MgIn2HfO6 (P-3m1), +1.5% uniaxial strain along [11-20] by DFT (PBEsol) (remark: without LO-TO splitting) -> highest optical phonon frequency at Γ 664 cm-1
B4P3N (P-43m) by DFT (PBE) (remark: without LO-TO splitting) -> highest optical phonon frequency at Γ 862 cm-1
ordered Ba0.5Ca0.5NbO3 (#123) by MACE-MPA-0 (machine-learned potential) (remark: without LO-TO splitting) -> highest optical phonon frequency at Γ 620 cm-1
ordered AlP0.25As0.5Sb0.25 (#25), under biaxial strain of +3% in the (001) plane, other dimensions fixed by DFT (PBEsol) (remark: without LO-TO splitting) -> highest optical phonon frequency at Γ 385 cm-1
ordered Mg0.5Zn0.5O (#123), (001) plane strained biaxially by +3% by rigid-ion Morse (force field) (remark: without LO-TO splitting) -> highest optical phonon frequency at Γ 663 cm-1
TiSe2, sheet, -1.5% biaxial strain in its plane by PET-MAD-S 1.6 (machine-learned potential) (remark: without LO-TO splitting) -> highest optical phonon frequency at Γ 328 cm-1
ordered MgS0.8Se0.2 (#160) by MACE-MPA-0 (machine-learned potential) (remark: without LO-TO splitting) -> highest optical phonon frequency at Γ 399 cm-1
PtS2 (P-3m1) by PBE+D3(BJ) (remark: without LO-TO splitting) -> highest optical phonon frequency at Γ 330 cm-1 [measured: PtS2 (P-3m1): highest zone-centre phonon = 343 cm⁻¹ (film, Raman)]
Rb2PdTe2 (Immm), +1.5% biaxial strain in the (001) plane by PET-OMat-S (machine-learned potential) (remark: without LO-TO splitting) -> highest optical phonon frequency at Γ 182 cm-1
petedunnite (CaO6Si2Zn) by DFT (PBEsol) (remark: without LO-TO splitting) -> highest optical phonon frequency at Γ 1023 cm-1
ordered In0.5Al0.5N (#156), (0001) plane strained biaxially by +1.5% by DFT (PBE) (remark: without LO-TO splitting) -> highest optical phonon frequency at Γ 676 cm-1
beta-Si3N4 (P63/m), +1.2% biaxial strain in the (0001) plane by DFT (PBEsol) (remark: without LO-TO splitting) -> highest optical phonon frequency at Γ 1019 cm-1 [measured: unstrained Si3N4 (P63/m): highest zone-centre phonon = 1047 cm⁻¹ (Raman)]